Simulation summary

We ran r²SCAN on NiRu (P-3m1, no. 164) and found that its resistivity from phonons at 300 K (in the basal plane) is 13.62 μΩ cm, its resistivity from phonons at 300 K (along c) is 12.32 μΩ cm, its electron-phonon coupling constant λ is 0.415 and its electrons' mean free path at 300 K is 4.771 nm.

We ran PBEsol on ScZnGa5 (P4/mmm) (on the lattice of YZnGa5) and found that its resistivity from phonons at 300 K (in the basal plane) is 26.51 μΩ cm, its resistivity from phonons at 300 K (along c) is 26.52 μΩ cm, its electron-phonon coupling constant λ is 0.878 and its electrons' mean free path at 300 K is 4.825 nm.

We ran r²SCAN on Zr2Mo3Al (R-3m) (on the lattice of Zr2V3Al) and found that its resistivity from phonons at 300 K (in the basal plane) is 15.24 μΩ cm, its resistivity from phonons at 300 K (along c) is 29.41 μΩ cm, its electron-phonon coupling constant λ is 0.440 and its electrons' mean free path at 300 K is 5.561 nm.

We ran PBEsol on AsP2Ta3 (P-6m2, no. 187) (remark: doubtful) and found that its resistivity from phonons at 300 K (in the basal plane) is 27.64 μΩ cm, its resistivity from phonons at 300 K (along c) is 13.68 μΩ cm, its electron-phonon coupling constant λ is 0.073 and its electrons' mean free path at 300 K is 26.79 nm.

When Pd3MgCu2 (P-3m1) (on the lattice of Pd3AgCu2) is calculated with PBEsol, the resistivity from phonons at 300 K (in the basal plane) is 3.316 μΩ cm, the resistivity from phonons at 300 K (along c) is 3.829 μΩ cm, the electron-phonon coupling constant λ is 0.128 and the electrons' mean free path at 300 K is 28.08 nm.

When NiSnZr4 (I422, no. 97) is calculated with r²SCAN (remark: doubtful), the resistivity from phonons at 300 K (in the basal plane) is 269.2 μΩ cm, the resistivity from phonons at 300 K (along c) is 85.11 μΩ cm, the electron-phonon coupling constant λ is 1.147 and the electrons' mean free path at 300 K is 1.451 nm.

When SbTiZr (I4mm, no. 107) is calculated with r²SCAN, the resistivity from phonons at 300 K (in the basal plane) is 74.27 μΩ cm, the resistivity from phonons at 300 K (along c) is 36.85 μΩ cm, the electron-phonon coupling constant λ is 0.475 and the electrons' mean free path at 300 K is 3.014 nm.

When NbRu7 (P-6m2) is calculated with r²SCAN, the resistivity from phonons at 300 K (in the basal plane) is 13.39 μΩ cm, the resistivity from phonons at 300 K (along c) is 36.37 μΩ cm, the electron-phonon coupling constant λ is 0.783 and the electrons' mean free path at 300 K is 5.132 nm.

We ran r²SCAN on CuMgSr2 (P4mm, no. 99) (on the lattice of Sr2MgAg) and found that its resistivity from phonons at 300 K (in the basal plane) is 25.50 μΩ cm, its resistivity from phonons at 300 K (along c) is 21.50 μΩ cm, its electron-phonon coupling constant λ is 0.315 and its electrons' mean free path at 300 K is 9.327 nm.

When SnZnZr4 (I422, no. 97) is calculated with r²SCAN, the resistivity from phonons at 300 K (in the basal plane) is 94.03 μΩ cm, the resistivity from phonons at 300 K (along c) is 35.90 μΩ cm, the electron-phonon coupling constant λ is 0.500 and the electrons' mean free path at 300 K is 3.030 nm.

When Hf3Si (I4/mmm, no. 139) is calculated with PBEsol, the resistivity from phonons at 300 K (in the basal plane) is 40.68 μΩ cm, the resistivity from phonons at 300 K (along c) is 60.13 μΩ cm, the electron-phonon coupling constant λ is 0.653 and the electrons' mean free path at 300 K is 3.051 nm.

We ran r²SCAN on In3Ti4 (P6/mmm, no. 191) and found that its resistivity from phonons at 300 K (in the basal plane) is 39.42 μΩ cm, its resistivity from phonons at 300 K (along c) is 15.08 μΩ cm, its electron-phonon coupling constant λ is 0.260 and its electrons' mean free path at 300 K is 8.746 nm.

We ran r²SCAN on Pd2NiAl3 (P4/mmm) and found that its resistivity from phonons at 300 K (in the basal plane) is 7.560 μΩ cm, its resistivity from phonons at 300 K (along c) is 9.181 μΩ cm, its electron-phonon coupling constant λ is 0.394 and its electrons' mean free path at 300 K is 14.27 nm.

We ran r²SCAN on SrAu2Ge2 (I4/mmm) and found that its resistivity from phonons at 300 K (in the basal plane) is 19.22 μΩ cm, its resistivity from phonons at 300 K (along c) is 46.12 μΩ cm, its electron-phonon coupling constant λ is 0.840 and its electrons' mean free path at 300 K is 5.407 nm.

We ran r²SCAN on CaGe2PdRh (I-4m2, no. 119) and found that its resistivity from phonons at 300 K (in the basal plane) is 26.67 μΩ cm, its resistivity from phonons at 300 K (along c) is 22.24 μΩ cm, its electron-phonon coupling constant λ is 0.376 and its electrons' mean free path at 300 K is 6.343 nm.

When WPtAu (I4mm) (on the lattice of WPtNi) is calculated with r²SCAN, the resistivity from phonons at 300 K (in the basal plane) is 8.089 μΩ cm, the resistivity from phonons at 300 K (along c) is 9.644 μΩ cm, the electron-phonon coupling constant λ is 0.303 and the electrons' mean free path at 300 K is 12.58 nm.

When YPt2Li (I4/mmm) (on the lattice of YPt2Cu) is calculated with PBEsol, the resistivity from phonons at 300 K (in the basal plane) is 17.56 μΩ cm, the resistivity from phonons at 300 K (along c) is 20.02 μΩ cm, the electron-phonon coupling constant λ is 0.407 and the electrons' mean free path at 300 K is 6.762 nm.

We ran r²SCAN on AlB4Sc (P6/mmm, no. 191) (2 + 2 superlattice) and found that its resistivity from phonons at 300 K (in the basal plane) is 8.138 μΩ cm, its resistivity from phonons at 300 K (along c) is 10.06 μΩ cm, its electron-phonon coupling constant λ is 0.278 and its electrons' mean free path at 300 K is 17.77 nm.

When Nb2Si (I4/mcm, no. 140) is calculated with PBEsol, the resistivity from phonons at 300 K (in the basal plane) is 50.96 μΩ cm, the resistivity from phonons at 300 K (along c) is 28.63 μΩ cm, the electron-phonon coupling constant λ is 0.366 and the electrons' mean free path at 300 K is 4.704 nm.

When Ag3Cu (I4/mmm, no. 139) is calculated with r²SCAN, the resistivity from phonons at 300 K (in the basal plane) is 2.286 μΩ cm, the resistivity from phonons at 300 K (along c) is 2.206 μΩ cm, the electron-phonon coupling constant λ is 0.166 and the electrons' mean free path at 300 K is 38.11 nm.

We ran r²SCAN on Al5IrTi (P4/mmm, no. 123) and found that its resistivity from phonons at 300 K (in the basal plane) is 18.10 μΩ cm, its resistivity from phonons at 300 K (along c) is 21.36 μΩ cm, its electron-phonon coupling constant λ is 0.435 and its electrons' mean free path at 300 K is 8.052 nm.

We ran r²SCAN on Hf2N3Zr2 (I4/mmm, no. 139) (on the lattice of Hf2Nb2N3) and found that its resistivity from phonons at 300 K (in the basal plane) is 40.03 μΩ cm, its resistivity from phonons at 300 K (along c) is 32.25 μΩ cm, its electron-phonon coupling constant λ is 0.817 and its electrons' mean free path at 300 K is 4.208 nm.

When AlCu4GaScTi (P4/mmm, no. 123) is calculated with r²SCAN, the resistivity from phonons at 300 K (in the basal plane) is 15.24 μΩ cm, the resistivity from phonons at 300 K (along c) is 15.08 μΩ cm, the electron-phonon coupling constant λ is 0.226 and the electrons' mean free path at 300 K is 11.45 nm.

We ran r²SCAN on O2Ru (P4_2/mnm, no. 136) and found that its resistivity from phonons at 300 K (in the basal plane) is 30.10 μΩ cm, its resistivity from phonons at 300 K (along c) is 36.12 μΩ cm, its electron-phonon coupling constant λ is 0.619 and its electrons' mean free path at 300 K is 5.500 nm. Measurements on it find a resistivity of 35.2 μΩ cm (rutile, 300 K) and a resistivity of 36 μΩ cm (along c, 295 K, AC four-probe).